Computed values

formula & space group & case & functional & remark & result & measured \\
\hline
La$_3$CrO & Pm$\bar{3}$m & - & HSE06 & - & calculated energy band gap 0.0 eV & - \\
Ta$_2$Mn$_3$Si & P6$_3$/mmc & - & r2SCAN & doubtful & volume per atom 13 Å³/atom & - \\
YZr$_3$ (0001) & P6$_3$/mmc & 10.4 Å film & r2SCAN & - & specific surface energy 1.5 J/m² & - \\
ScBi$_2$SbSe$_6$ & Cm & sheet, 1 layer & HSE06+D3 & - & calculated lowest direct band-gap energy E$_{dir}$ 1.820 eV; m$_h$* (harmonic average over directions) 0.653 m_e & - \\
CoPt2Ni3 & P-3m1 & (10-10) surface, 9.1 Å film & r2SCAN+rVV10 & - & calculated energy band gap 0.0 eV & - \\
YbAl$_2$Ge$_2$ & - & (0001) film, about 14 Å thick, with In for the outermost Al & HSE06 & doubtful & DOS near E$_F$ (about ±0.2 eV) 0.162 states/eV per atom & - \\
Ba$_2$MgS$_2$I$_2$ (100) & I4/mmm & 9.9 Å film & HISS & - & calculated lowest direct band-gap energy E$_{dir}$ 4.222 eV & - \\
Ti$_3$Ru$_2$Fe & P4/mmm & Mn incorporated on the Ru sublattice (Mn$_\text{Ru}$), 12.5% Mn & SCAN+rVV10 & doubtful: the average over energy may be far from the value at the Fermi level itself, and can even change the other way & DOS near E$_F$ (about ±0.4 eV) 0.253 states/eV per atom & - \\
NbSiC$_2$ & Pmn2$_1$ & - & r2SCAN+D3(BJ)-ATM & - & volume per atom 12 Å³/atom & - \\
Mg$_2$Zn$_3$S$_3$Te$_2$ & R3m & neutral Zn antisite on the Te site (Zn$_\text{Te}$) (next to 4 Zn), 30-atom cell & HSE06 & - & calculated largest spacing between adjacent energy levels near the Fermi level 1.052 eV; calculated HOMO-LUMO gap 1.052 eV & - \\
TaZn$_8$ (100) & I4/mmm & 16.3 Å film & r2SCAN & - & mean nearest-neighbour distance 2.586 Å; slab thickness between the outermost nuclei 15.04 Å; separation of the closest pair of atoms 2.537 Å & - \\
IrBiTe & P213 & - & PBEsol & - & volume per atom 23 Å³/atom & - \\
Sr$_2$P (11$\bar{2}$0) & R$\bar{3}$m & 8.8 Å film & r2SCAN & - & EA 2.4 eV & - \\
4H-SnS$_2$ & - & I incorporated on the S sublattice (I$_\text{S}$) (site 2 of 2), 1 in 16 & LDA & - & calculated largest spacing between adjacent energy levels near the Fermi level 0.956 eV; calculated HOMO-LUMO gap 0.000 eV & undoped SnS2 (4-layer polytype, P63mc): band gap 2.22 eV (optical absorption) \\
NpAu2Ge2 & Fmmm & - & PBEsol+SOC & not the ground state & DOS near E$_F$ (about ±0.4 eV) 1.364 states/eV per atom; largest local magnetic moment (spin contribution) 3.507 Bohr magnetons; maximum magnitude of the site-projected orbital moment 3.789 Bohr magnetons & - \\
Au$_2$SnBi (100) & Pmmn & 6.6 Å film & PBEsol & - & vacuum work function 4.5 eV & - \\